4H-CdBr2 by r2SCAN+D4 -> formation energy per atom -1.1 eV atom⁻¹; vs measured: CdBr2 (R-3m): formation enthalpy -316.2 kJ/mol, or -1.092 eV/atom (298 K)
ScOs2 [P63/mmc] by DFT-r2SCAN -> Fermi-level density of states normalized to its average on the fuller side 1.06, average density of states on the fuller side 0.83 per eV per atom
La3HgN [Pm-3m, cubic] by DFT-PBE -> mass density 7.85 g/cm3, energy relative to competing phases -58 meV per atom, E_coh 4.41 eV atom⁻¹, total density of states (TDOS) at E_F 0.84 per eV per atom
Ni3Bi2Te2 [R-3c, rhombohedral] by DFT-r2SCAN -> mass density 9.63 g/cm3, energy relative to competing phases 162 meV per atom, E_coh 3.26 eV atom⁻¹, total density of states (TDOS) at E_F 0.36 per eV per atom
ordered Hf0.5Ti0.5O [P-6, hexagonal] by DFT-r2SCAN -> shear modulus μ 140 GPa, Young's modulus (Y) 348 GPa
SrRh2Bi2 [I4/mmm, tetragonal] by r2SCAN+rVV10 (remark: the magnetic order is undecided) -> net spin moment 0.2 μB per atom
MnCoSi [P-3m1, trigonal] by r2SCAN+rVV10 -> site magnetic moment (max.) 3.08 μ_B, saturation magnetic polarisation J_s 0.72 T, magnitude of the spin polarisation P at the Fermi energy 100 %, energy of the lowest non-ferromagnetic order relative to the ferromagnetic state 25 meV per magnetic atom; vs measured: MnCoSi (Pnma): ordered moment 2.6 μB (for Mn, 4.2 K, neutron diffraction)
RbAuTe [Pmma] by HSEsol -> formation energy per atom -0.7 eV atom⁻¹
BaHgBr2 [Fm-3m, cubic] by r2SCAN+rVV10 -> V/N 31 A^3/atom
GaTeI [Pnma] by r2SCAN+rVV10 -> mass density 5.15 g/cm3, energy relative to competing phases -37 meV per atom, E_coh 2.82 eV atom⁻¹; vs measured: GaTeI (phase not stated): density 4.75 g/cm³
MnFe2O2F4 [P42/mnm, tetragonal] by a study of an altermagnet's splitting in HSE06 (with r2SCAN+U+rVV10's k-mesh correction) (remark: from a coarse k-mesh) -> average altermagnetic spin splitting (HSE06) 0.223 eV
Sb(AsF6)F2 [P1, triclinic] by r2SCAN+D3 -> mass density 4.13 g/cm3, energy relative to competing phases 40 meV per atom
Be2B2O5 [Cmc21] by DFT-HSE06 -> calculated minimum direct band gap 9.74 eV
AcCl2F [P63/mmc, hexagonal] by r2SCAN+rVV10 -> mass density 5.13 g/cm3, energy relative to competing phases 46 meV per atom, E_coh 5.28 eV atom⁻¹
NiVOF5 [P-1, triclinic] by r2SCAN+U+rVV10 -> V/N 11 A^3/atom
CaLaBi [I4/mmm] by DFT-r2SCAN -> calculated E_g 0.0 eV